crystal  symmetry  system  method  remark  calculated band gap [eV]  measured
Sc3AlN4 (scandium aluminum nitride)  #6  -  DFT-PBE  -  1.05  -
K2NaCl3 (potassium sodium chloride)  #164  (0001) in-plane biaxial strain of +2.4%  DFT-PBEsol  -  4.67  -
germanium monosulfide  #160  uniaxial strain ∥ [0001]: -2%  PBEsol0  doubtful: the step to a band edge, which was taken from another method's bands, may not hold here  0.58  unstrained GeS (orthorhombic distorted rocksalt, Pnma): band gap 1.7 eV
lithium thioindate  #156  -  RPBE  -  0.00  LiInS2 (Pna21): band gap 3.59 eV (298 K)
kesterite-type CZTSe  -  (001) in-plane biaxial strain of +0.75%  DFT (r2SCAN)  doubtful: so small a gap may close between the k-points  0.02  unstrained Cu2ZnSnSe4 (I-4): band gap 1.0 eV
zincblende SiGe  -  -  B3LYP  -  1.79  Si0.5Ge0.5 (alloy, amorphous): optical gap 1.45 eV (film, hydrogenated a-Si,Ge:H, about 50 at.% Ge, glow discharge, Tauc plot)
MgZn5O6 (magnesium zinc oxide)  #156  (10-10) in-plane biaxial strain of +0.8%  DFT-PBE  -  0.92  -
titanium aluminum carbide 312  #194  uniaxial strain ∥ [0001]: -1.5%  WC  -  0.00  unstrained Ti3AlC2 (MAX phase, P63/mmc): band gap 0 eV (a metal, no gap)
MgZnO2 (magnesium zinc oxide)  #59  -  r2SCAN+rVV10  -  2.72  Mg0.5Zn0.5O (alloy): band gap 4.5 eV (film, metastable solid solution)
Ga3O4Cl  #123  -  HSE06@PBE  -  1.53  -
GeSi13  R3  -  HSE03  -  0.99  -
MgSiSb2  #122  -  HSE06@PBE  -  1.41  -
geikielite (magnesium titanate)  -  -  GW (G0W0@PBEsol)  -  5.77  band gap 3.7 eV (geikielite)
In2AlP2As  Imm2  -  GW (G0W0@PBE)  -  1.75  -
ScGaAl2N4 (scandium gallium aluminum nitride)  #6  uniaxial strain ∥ [010]: +2.25%  GW (G0W0@PBEsol)  -  4.11  -
BaPbZr2O6 (barium lead zirconium oxide)  #38  at p = 9 GPa  HSE06@PBE  -  5.28  -
Ba2Zn3As2O2  #139  (100) in-plane biaxial strain of -3%  PBEsol+D3  -  0.00  -
1T-HfSe2  P-3m1  -  GW (G0W0@PBE)  -  0.99  band gap 1.1 eV
berthierite (FeSb2S4)  -  at p = 4 GPa  HSEsol  doubtful: the k-points may have missed a band edge, or a crossing of bands  1.36  -
iron palladium  #221  -  revPBE  not the ground state  0.00  -
SnGe3Se4  #6  -  rev-vdW-DF2  -  0.00  -
GeSi2O6  #5  -  PBE+U  -  4.60  -
InAl2  P-3m1  -  DFT-PBEsol  -  0.00  -
Nb3Mo2N5  C2/m  on the lattice of Nb3Cr2N5  hybrid DFT (HSE06)  -  0.00  -
germanium telluride  #62  -  rVV10  -  0.64  GeTe (distorted rock salt, R3m): band gap 0.6 eV
α-quartz-type GaAsO4  P3121  -  HSE06@PBE  -  5.14  -
AlNb2AsS4  #164  -  DFT-PBEsol  -  0.00  -
Ag-Cu-Sn compound Ag3Cu3Sn2  #6  (001) in-plane biaxial strain of +3%  DFT-PBE  -  0.00  -
zincblende aluminum nitride  -  (110) in-plane biaxial strain of -0.8%  DFT (r2SCAN)  -  3.91  unstrained AlN (zinc blende, F-43m): band gap 5.34 eV (indirect)
germanium selenide  -  2D form  hybrid DFT (HSE06)  -  1.55  -
rock-salt LiCl  Fm-3m  -  DFT (r2SCAN)  -  7.44  band gap 9.4 eV
Al4Te2SeS  P3m1  +1% uniaxial strain along [1-100]  HSE06@PBE  -  1.48  -